Simulation summary

compound	space group	system	theory	remark	result	experimental value
NaSnP	R3m	-	HSE06+D3	-	calculated band gap E_g 1.17 eV	NaSnP (P63mc): optical gap 0.95 eV (from a Tauc plot for an indirect gap, at an unstated temperature, by diffuse reflectance)
MgTiO2	P6_3/mmc	(10-10)-oriented surface	r2SCAN meta-GGA	-	surface energy γ 1.72 J/m2	-
TlTi6O4N4	P-1	-	r2SCAN meta-GGA	-	atomic volume 11.9 Å3/atom	-
Ba3O2(O2)	P6_3/mmc	-	r2SCAN meta-GGA	-	E_form -2.39 eV/atom	-
Mg3AsP	P3m1	-	derived from a search for surface states (r²SCAN)	a learned potential puts a cut that couldn't be used 0.26 J/m² lower	surface-to-bulk band gap ratio (semilocal DFT) 80 %	-
Zn2Sb6Te4Se5S2	P-3m1	neutral Zn vacancy (VZn)	r²SCAN+rVV10	-	change in total cell magnetization due to one vacancy 0.00 μB	-
Cu3Sc2AlO6	R-3c	-	HSE06 hybrid DFT	-	calculated band gap E_g 3.57 eV	-
TbLu3Br6	C2/m	-	r²SCAN+rVV10	-	G 13 GPa; modulus of elasticity 32 GPa	-
PbSn3O8	Cmmm	(100)-oriented surface	band alignment in G0W0 (on r²SCAN's bands)	-	ionisation potential of the most stable crystal face from one-shot GW 9.18 eV; electron affinity χ at the G_0W_0 level 6.94 eV	-
SrPtSi	P213	-	r²SCAN+rVV10	-	crystallographic density D_x 7.56 g/cc; energy above the lowest-energy combination of other phases -151 meV per atom; E_coh 5.37 eV/atom; total density of states (TDOS) at E_F 0.17 per eV per atom	-
Ba3Y2Ag2O5Te2	Cmc2_1	-	r²SCAN, of the electrons alone, at long wavelengths	-	optical birefringence 0.083; index of refraction 2.359	-
Er2Pt2O7	Fd-3m	-	r2SCAN meta-GGA	-	crystallographic density D_x 10.72 g/cc; energy above the lowest-energy combination of other phases -143 meV per atom	-
CsRbCu2TiSnO6	P2_1/m	-	r²SCAN+rVV10	-	total magnetic moment per atom 0.00 Bohr magnetons per atom	-
Be27PoS26	R3m	(11-20)-oriented surface	r2SCAN meta-GGA	-	IP 5.96 eV	-
delafossite AuAlO2	R-3m	(01-15)-oriented surface	r2SCAN meta-GGA	-	surface energy γ 1.30 J/m2	-
CuTi6N3S6	P-31m	-	r2SCAN meta-GGA	-	E_form -1.50 eV/atom	-